First-principles data

When CsUCuSe3 (Cmcm) (+0.5% biaxial strain in the (100) plane) is calculated with SevenNet-l3i5 (machine-learned potential), the energy relative to the unstrained cell is 0.263 meV/atom and the mean in-plane stress, positive in tension is 0.276 GPa.
We ran HISS on GeNiSiZr2 (C2/m, no. 12) and found that its density of states within about 0.2 eV of the Fermi level is 0.408 states/eV per atom.
We ran PBEsol on MnO8Rh2Se (P2/m, no. 10) (on the lattice of MnRh2TeO8) and found that its net magnetic moment is 0.17 μB/atom.
When B2Al5As4Bi3 (R3m) is calculated with vdW-DF2, the calculated band gap is 0.00 eV.
When In2Sn7 (P-31m) is calculated with PET-OMAD-S (machine-learned potential), the volume is 26.1 Å³/atom.
When BaPt2P (I41/amd) (+4.5% biaxial strain in the (110) plane, other dimensions held) is calculated with r2SCAN, the mean distance to the nearest neighbour is 2.685 Å, the shortest distance from Ba to its first shell of neighbours is 3.554 Å and the longest distance from Ba to its first shell of neighbours is 3.879 Å.
We ran PET-OMat-S (machine-learned potential) on C2Ti5W (Pm, no. 6) and found that its formation energy is -0.41 eV/atom.
When MoNb6Pd (Cmmm, no. 65) (at 12 GPa) is calculated with LDA, the density of states within about 0.2 eV of the Fermi level is 0.782 states/eV per atom.
When AlAsSSe3 (P1, no. 1) (+0.8% uniaxial strain along [010]) is calculated with HISS, the volume is 27.1 Å³/atom.
When monoclinic lanthanum dititanate is calculated with AM05, the mean electron effective mass is 1.41 m_e.
When K2AlInSb2 (Cm) is calculated with LDA, the elastic Debye temperature is 160.6 K.
When AgAl4IrNiPt (Pmmm, no. 47) is calculated with HSE06, the density of states within about 0.2 eV of the Fermi level is 0.229 states/eV per atom.
When BaGe3Te4 (Pm, no. 6) (+0.75% biaxial strain in the (100) plane) is calculated with TASK, the mean electron effective mass is 0.35 m_e.
When ordered AlP0.2As0.8 (R-3m, no. 166) (+3.6% uniaxial strain along [0001]) is calculated with vdW-DF-cx, the density of states within about 0.2 eV of the Fermi level is 0.340 states/eV per atom.
We ran GW (G0W0@PBE) on Ca2AgCuS2F2 (P-4m2) (on the lattice of Sr2AgCuS2F2) and found that its calculated band gap is 1.73 eV.
We ran SevenNet-0 (machine-learned potential) on C3Hf4O (R-3m, no. 166) and found that its lowest optical phonon at the zone centre (negative if imaginary) is 65.05 cm⁻¹.
We ran HSE06 on Sn3Te4 (R-3m, no. 166) (remark: doubtful: it includes the strain energy of another functional's geometry) and found that its formation energy is -0.20 eV/atom.
We ran MS1 on ordered Ta0.5Nb0.5W0.5Mo0.5 (F-43m, no. 216) (+0.75% uniaxial strain along [001]) and found that its density of states within about 0.2 eV of the Fermi level is 0.601 states/eV per atom, its mean Fermi velocity is 7.838 10⁵ m/s, its energy relative to the unstrained cell is 0.691 meV/atom and its uniaxial stress, positive in tension is 2.026 GPa.
Measurements on NdOPZn (R-3m) find a saturation moment per atom of 0.42 μB (trigonal rhombohedral bilayer triangular lattice, single crystal, in a saturating field, magnetization). We ran PBEsol on NdOPZn (R-3m, no. 166) and found that its net magnetic moment is 0.75 μB/atom.
We ran HSEsol on LiTe2Yb (R-3m, no. 166) (remark: 4f levels left out) and found that its calculated band gap is 1.47 eV.
We ran r2SCAN on Cu2O3Pb (Pmmn, no. 59) and found that its formation energy is -0.83 eV/atom.
When In3Ru7 (C2/m, no. 12) is calculated with HSE12s, the density of states within about 0.2 eV of the Fermi level is 0.539 states/eV per atom.
We ran PBEsol on CuNiTi (Cmcm, no. 63) (on the lattice of TiRhCu) and found that its mean distance to the nearest neighbour is 2.573 Å and its mean distance from the Ni site to its 12 nearest neighbours is 2.683 Å.
We ran PET-OMat-S (machine-learned potential) on Y3Ru2Zn4 (C2/m) (+3% biaxial strain in the (001) plane) and found that its energy relative to the unstrained cell is 12.83 meV/atom and its mean in-plane stress, positive in tension is 3.445 GPa.
When ordered W1.5Mo1.5Pt (P-4m2, no. 115) is calculated with EAM (force field), the lowest optical phonon at the zone centre (negative if imaginary) is 63.55 cm⁻¹.
When Y2Hf2Ni3 (R-3m) (on the lattice of Y2Hf2Ir3) is calculated with LDA, the calculated band gap is 0.00 eV.
We ran r2SCAN on AlTl8 (I4/mmm, no. 139) and found that its formation energy is 0.10 eV/atom.
We ran HSE06 on GeRh4TiZn2 (P4/mmm, no. 123) (+2% biaxial strain in the (001) plane, other dimensions held) and found that its calculated band gap is 0.00 eV.
We ran vdW-DF3-opt2 on AuCuHfIn (F-43m, no. 216) and found that its formation energy is -0.28 eV/atom.
We ran SCAN on Co6MoTi (P-6m2, no. 187) (-2% biaxial strain in the (0001) plane) and found that its density of states within about 0.2 eV of the Fermi level is 0.710 states/eV per atom.
When InLa2Te (P2/m, no. 10) is calculated with PBEsol, the density is 6.521 g/cm³ and the mean distance to the nearest neighbour is 3.217 Å.
We ran HSE06 on CdGaHf4N2 (P-6m2, no. 187) and found that its density of states within about 0.2 eV of the Fermi level is 0.262 states/eV per atom.